DFT results

DFT-HSE06 predicts that rhombohedral ordered In₀.₅Al₀.₅ScO₃ (space group R3) (under biaxial strain of +0.5% in the (0001) plane) (remark: doubtful: it includes the strain energy of another functional's geometry) has an elastic strain energy of -2.450 meV per atom.
GW (G0W0 from PBE) predicts that cubic ordered Si₀.₅Sn₀.₅ (space group F4̄3m) (+1% strain applied along the [111] axis) has a theoretical band-gap energy of 0.75 eV.
DFT-PBE predicts that NiAs-type CrSb has a net magnetic moment μ of 1.35 μB per atom.
DFT-r2SCAN gives WMoP2As2 (space group Cm) (+2% biaxial strain in the (100) plane) an atomic volume of 16.4 Å³/atom.
PET-MAD-S 1.6 (machine-learned potential) gives trigonal MgHg₂SeTe₂ (space group P3m1) an incompressibility of 40 GPa.
DFT-r2SCAN predicts that CuCrNbO4 (space group C2221) has a largest atomic spin magnetic moment of 3.610 μ_B.
DFT-PBE predicts that rhombohedral ordered LiTa₀.₅Nb₀.₅O₃ (space group R3̄) has a theoretical band-gap energy of 2.79 eV.
DFT-PBEsol gives orthorhombic Pb₂CaFeO₄ (space group Pmmm) an atomic volume of 15.3 Å³/atom.
GW (G0W0 from PBE) gives NaNbO3 (space group Pm-3m) a theoretical smallest direct gap of 3.542 eV. When NaNbO3 (Pbcm) is measured, the smallest direct gap is 4.45 eV (295 K, spectroscopic ellipsometry).
MACE-MPA-0 (machine-learned potential) predicts that orthorhombic ordered Sc₀.₇₅Al₀.₂₅N (space group Pmmm) has an atomic volume of 10.8 Å³/atom.
SevenNet-0 (machine-learned potential) gives trigonal Al₃P₂As (space group P3m1) (-0.75% strain applied along the [0001] axis) an elastic strain energy of 0.453 meV per atom and a uniaxial normal stress (compression negative) of -0.889 GPa.
DFT-PBE gives monoclinic ZrSi₂O₆ (space group C2) (-2% strain applied along the [100] axis) a length of lattice vector a of 9.782 Å, a lattice parameter b of 5.016 Å, a lattice parameter c of 5.949 Å, a D_calc of 2.770 g/cm^3, an average nearest-neighbor distance of 1.668 Å and a d_min(Si–first shell) of 1.627 Å.
GFN1-xTB (tight binding) predicts that hexagonal ordered Sn₀.₅Ge₀.₅ (space group P6₃/mmc) (at p = 4.5 GPa) has an enthalpy relative to the zinc-blende phase of -336.9 meV per atom.
DFT-PBE gives rhombohedral ordered Al₀.₂Sc₀.₈N (space group R3̄m) a theoretical smallest direct gap of 1.333 eV.
vdW-DF-C09 predicts that cubic Li₂O (space group Pn3̄m) has a theoretical smallest direct gap of 3.022 eV.
HSE06@PBE predicts that a sheet of SnS has an ionization energy of 4.95 eV.
AM05 predicts that monoclinic ordered Sn₀.₂Ge₀.₈Te (space group Cm) (under biaxial strain of +2.4% in the (001) plane) (remark: doubtful: the k-points may have missed a band edge, or a crossing of bands) has a hole effective mass mh* harmonically averaged over directions of 0.135 m_0.
CHGNet 0.3.0 (machine-learned potential) gives orthorhombic MnCoNi₂ (space group Pmmm) (+1% strain applied along the [001] axis) an atomic volume of 11.1 Å³/atom.
HSE06@PBE predicts that trigonal Ga₂AlAs₃ (space group P3m1) has a theoretical band-gap energy of 1.27 eV.
DFT-HSE06 gives Sr2SbNbO6 (space group Pmm2) a theoretical band-gap energy of 1.18 eV.
DFT (LDA) predicts that tetragonal Bi₂Zn (space group I4/mmm) (remark: doubtful) has a mean Fermi velocity ⟨vF⟩ of 9.936 10⁵ m/s.
DFT-r2SCAN gives orthorhombic CaPbHf₂O₆ (space group Amm2) a theoretical smallest direct gap of 3.853 eV.
DFT-r2SCAN predicts that monoclinic ordered Mg₀.₅Zn₀.₅Se (space group Cm) (under biaxial strain of +1.6% in the (100) plane) has a conduction-band effective mass of 0.17 m_0.
DFT-PBEsol predicts that cubic Ti₂C (space group Fd3̄m) (under biaxial strain of -0.8% in the (110) plane) has a DOS within ~0.4 eV of EF of 0.525 states/eV per atom, an elastic strain energy of 1.770 meV per atom and an average of the two in-plane principal stresses (tension taken as positive) of -2.578 GPa.